Simulation summary

crystal; symmetry; system; expt.; functional; remark; result
platinum pernitride; Pa-3; Ta-for-Pt substitution (Ta_{Pt}), 1 in 8; -; PBE0; doubtful: the run may have ended in a false, metastable or unconverged electronic or spin state; "computed maximum gap around the Fermi energy 0.704 eV; computed occupied-unoccupied gap 0.000 eV; net spin magnetic moment per cell 0.500 μ_B; maximum site-projected spin moment 0.189 μ_B"
MoNi14Ge; P4/mmm; neutral Ni vacancy (site 4 of 5), 32-atom cell, from the pure elements; -; r2SCAN meta-GGA; doubtful; formation enthalpy 1.09 eV
BaSnO3; R-3; (11-20) surface, 5.7 Å film; BaSnO3 (Pm-3m): ionisation energy 7.01 eV; AM05; -; E_vac − E_VBM 4.81 eV
ScZrPd4Ga2; P-6m2; Pt substituting for Pd (next to 3 Ga, 4 Pd, 3 Sc and 1 Zr), 1 in 16; -; r2SCAN+SOC; doubtful: it includes the strain energy of another functional's geometry; energy of substitution -0.57 eV
Mo3Se4Te2; Cm; -; -; r2SCAN+rVV10; -; cell volume per atom 22.3 Å^3/atom
ordered In0.2Ga0.8P; R3m; -; -; r2SCAN meta-GGA; doubtful: it includes the strain energy of another functional's geometry; formation energy from the elements -0.46 eV/atom
SrPdBi2O6; R3; Sb substituting for Bi (site 2 of 2), 1 in 8; -; DFT (PBEsol); -; energy of substitution 0.27 eV
Ag2GeS3; Cm; Mg-for-Ag substitution (Mg_{Ag}), 1 in 12; -; r2SCAN meta-GGA; doubtful; energy of substitution -1.86 eV
Cr4CuTe8; F-43m; -; -; r2SCAN meta-GGA; -; cell volume per atom 26.3 Å^3/atom
Nb8In; I4/mmm; (110) surface plane, 13.9 Å film; -; HSE06 hybrid DFT; doubtful: it includes the strain energy of another functional's geometry; surface energy σ 2.69 J/m^2
RbTlI2; R-3m; (10-10) surface, 7.2 Å film; -; optB88-vdW; -; E_vac − E_VBM 4.40 eV
BaCaZn; I4mm; (110) surface plane, 13.6 Å film; -; r2SCAN+SOC; -; vacuum work function 2.58 eV
orthorhombic neptunium; -; (001) surface plane, 8.3 Å film; -; DFT (PBEsol); -; surface energy σ 2.78 J/m^2
cubic strontium ferrate(IV); -; -; ordered moment 2.7 μB (cubic perovskite, for Fe, spiral order, near-stoichiometric oxygen); r2SCAN+rVV10; -; "density of states within about 0.4 eV of the Fermi energy 0.165 states/eV per atom; degree of spin polarisation around E_F 11.13 %; maximum site-projected spin moment 3.290 μ_B"
Zr2Co3Ni3; Pmmm; -; -; BEEF-vdW; -; "density of states within about 0.4 eV of the Fermi energy 0.815 states/eV per atom; degree of spin polarisation around E_F -52.07 %; maximum site-projected spin moment 0.891 μ_B"
wolframite-type magnesium tungstate; P2/c; -; band gap 4.06 eV (wolframite, monoclinic); HSE06 hybrid DFT; -; "computed maximum gap around the Fermi energy 4.857 eV; computed occupied-unoccupied gap 4.857 eV"